r2SCAN run on Ir₂MgO₄ (space group Fd-3m), (110) face finished: surface energy γ = 1.50 J/m2
r2SCAN run on V₃Mg₃BaTlO₁₂ (space group Imma) finished: density = 4.70 g/cm^3, energy above the convex hull of competing phases = 22 meV/atom, cohesive energy = 5.61 eV/atom
r2SCAN run on CdAg₂SiTe₄ (space group Pmn2₁) finished: average volume per atom = 31.5 A^3/atom
PBEsol, with HSE06's band energies run on Bi₂OSe₂ (space group P4/nmm), carriers: holes finished: hole mobility along the highest-mobility axis (full matrix elements) = 210 cm2/V·s, μ_p in the basal plane of a uniaxial (tetragonal, trigonal or hexagonal) crystal = 210 cm2/V·s, c-axis hole mobility (tetragonal, trigonal or hexagonal crystal) = 2 cm2/V·s, hole weighted mobility μ_w = 220 cm2/V·s, momentum scattering time of holes = 26 fs, magnitude of the Seebeck coefficient at a hole concentration of 10¹⁸ cm⁻³ in that model = 500 μV K⁻¹
HSE06 run on GaCuNi₄Ti₅Ge₄ (space group R3m) finished: net magnetic moment μ = 0.00 μB/atom
r2SCAN run on HfPr₃As₂F₇ (space group P-3) (remark: 4f moments left out) finished: net magnetic moment μ = 0.00 μB/atom
Boltzmann equation in PET-MAD, on a structure that the potential relaxed and DFT didn't run on vanadium(V) oxide (space group P2₁/m), temperature: 300 finished: MFP below which phonons contribute 50% of κ_lat at room temperature (ML potential, BTE) = 8.4 nm
r2SCAN run on Ba4YBi2TaO12 (space group R3) finished: density = 7.50 g/cm^3, energy above the convex hull of competing phases = 9 meV/atom, cohesive energy = 5.67 eV/atom
r2SCAN run on chalcopyrite ZnSiSb₂ finished: E_f = -0.03 eV/atom
HSE06 run on B₄As₃P (space group P-43m) finished: E_f = -0.19 eV/atom
r2SCAN+rVV10 run on MoWTe₂S₂ (space group Pmma), (100) face finished: IP = 5.08 eV
linear response in r2SCAN run on Nb₃As₂Te₂ (space group R3m) finished: λ = 0.60
r2SCAN run on calcium orthostannate (space group P-62m) finished: bulk modulus B = 131 GPa [experiment: Ca2SnO4 (orthorhombic Pb2PtO4-type, Pbam): bulk modulus = 125 GPa (300 K, high-pressure synchrotron powder XRD)]
phonons alone in r2SCAN, at 300 K run on ZnCdSc₂ (space group Fm-3m), spin-orbit: if heavy finished: ρ_ph(300 K) from r2SCAN with any SOC correction = 19.99 micro-ohm cm, r2SCAN electron mean free path at room temperature, including any spin-orbit correction = 6.0 nm
r2SCAN run on BaAgInTe2 (space group R3m) finished: modulus of rigidity (G) = 13 GPa, Young's modulus = 35 GPa
r2SCAN+rVV10 run on TlNaSe (space group P3m1) finished: E_f = -0.76 eV/atom